DFT results

* Li₄Si₃GeO₁₀ in P1, no. 1: SevenNet-0+D3(BJ) (machine-learned potential) formation energy from the elements -2.52 eV atom⁻¹
* lanthanum aluminum germanide (LaAlGe) in I4₁md, no. 109, (110) surface, 7.6 Å thick film: GGA-PBE density of states within about 0.2 eV of the Fermi energy 0.478 states/eV per atom
* (110)-oriented alpha-copper indium diselenide surface, 4.1 Å thick film: LDA EA 4.45 eV; vs experiment: CuInSe2 (I-42d): electron affinity 4.58 eV
* half-Heusler LiGaSi: r²SCAN Hill-averaged Poisson ratio 0.183, polycrystalline longitudinal sound velocity 6.264 km s⁻¹, transverse sound velocity v_t of the polycrystalline aggregate 3.904 km s⁻¹, Θ_D (elastic) 499.9 K
* Co₂PtNi₃Si₆ in Pm, no. 6, neutral Ni vacancy defect (site 2 of 3), 24 atoms per supercell: r²SCAN density of states within about 0.4 eV of the Fermi energy 0.284 states/eV per atom
* TaGeSi in P3₂12, no. 153: GGA-PBE average volume per atom 15.5 A^3/atom
* vanadyl molybdate (VMoO₅) in P4/n, no. 85, isolated sheet, layer count 1: r²SCAN+D3(BJ) net magnetization 0.14 Bohr magnetons per atom
* bismuth phosphate (BiPO₄) in Cmcm, no. 63, (001) surface, 10.8 Å thick film: r²SCAN EA 3.14 eV
* SnPt₂S₆ in C2/m, no. 12: PET-OMAD-S+D3(BJ) (machine-learned potential) (remark: doubtful: it relaxed to a cell whose proportions differ from the given one's by over 8%; without LO-TO splitting) ω_max(Γ) 344 cm-1
* hexagonal Mg₂Ni: GGA-PBEsol average volume per atom 16.6 A^3/atom; vs experiment: volume 17.25 Å³/atom (diffraction)
* Ge₇C in P4̄3m, no. 215, As substituting for C, sublattice concentration 1/4: GGA-PBE unit-cell parameter a 5.562 Å, mean dopant–neighbour distance over the 4 closest atoms 2.597 Å, volume change per atom 4.226 %
* (110)-oriented LiAsSe₂ surface in C2/m, no. 12, 16.3 Å thick film: PET-MAD-S 1.6 (machine-learned potential) surface energy 0.14 J m-2
* Sn₃GeSi₂N₈ in Pm, no. 6, C substituting for N (site 2 of 8), doped with 12.5% carbon: GGA-PBEsol unit-cell parameter a 8.445 Å, unit-cell edge length b 3.149 Å, unit cell dimension c 8.462 Å, mean dopant–neighbour distance over the 3 closest atoms 2.046 Å, volume change per atom 1.568 %
* (110)-oriented cubic boron arsenide surface in F4̄3m, no. 216, 10.1 Å thick film: GGA-PBEsol surface energy 1.70 J m-2
* Sn₃SiC₄ in P4̄3m, no. 215: MACE-MPA-0 (machine-learned potential) compression modulus 161 GPa
* K₂Zn₆O₇ in P4₂/mnm, no. 136: WC (remark: doubtful: it includes the strain energy of another functional's geometry) formation energy from the elements -1.43 eV atom⁻¹
* CoNi2Si6 in P-3m1, (11-20) surface, 7.6 Å film: GGA-PBEsol average distance from each atom to its closest neighbor 2.298 Å, slab thickness d between the centres of the outermost atoms 5.767 Å, minimum interatomic distance 2.276 Å
* PtSnS in P213, (001) surface, 9.2 Å film: HSE EA 4.37 eV
* MnNbC2 in P63/mmc, (10-10) surface, 4.9 Å film: MACE-MPA-0 (machine-learned potential) surface energy 1.56 J m-2
* SnSi4C5 in I-4m2, N substituting for C (site 3 of 3), 1 in 25: r²SCAN (remark: doubtful) substitution energy E_sub -0.33 eV
* In₄Ga₂PAs₅ in P3m1, no. 156, Si substituting for As (site 2 of 5), sublattice concentration 1/15: MACE-MPA-0 (machine-learned potential) substitution energy E_sub 1.19 eV
* GeSb₂Se₂Te₂ in R3m, no. 160, isolated sheet, layer count 1: rev-vdW-DF2 computed min. direct gap 0.785 eV
* Au₆CdZrSeS₅ in P1, no. 1: GGA-PBEsol average volume per atom 23.3 A^3/atom
* (100)-oriented MnP-type zirconium monotelluride surface, 7.4 Å thick film: GGA-PBE work function 4.51 eV